Q: What does r²SCAN+D3 give for ZrS3 (zirconium trisulphide) (P2_1/m, #11)?
A: The maximum phonon frequency at Γ with the non-analytical term correction is 541 cm-1.

Task: estimate the revTPSS result for zinc-blende InAs (F-43m).
Answer: ωTO(Γ) 204 cm-1
In the lab, it shows a zone-centre TO phonon of 27.1 meV (300 K).

Q: What does HSEsol give for chalcopyrite zinc tin diphosphide?
A: The static dielectric constant is 11.8.
As measured, it has a static permittivity of 10 (chalcopyrite, 300 K).

Q: What does AM05 give for MoPt2-type Pt2V?
A: The a-axis lattice constant is 2.705 Å, the b is 3.773 Å and the lattice parameter c is 8.282 Å.
As measured, Pt2V (Immm) has a = 2.73, b = 3.8, c = 8.323 Å (diffraction, on the paper's own axes).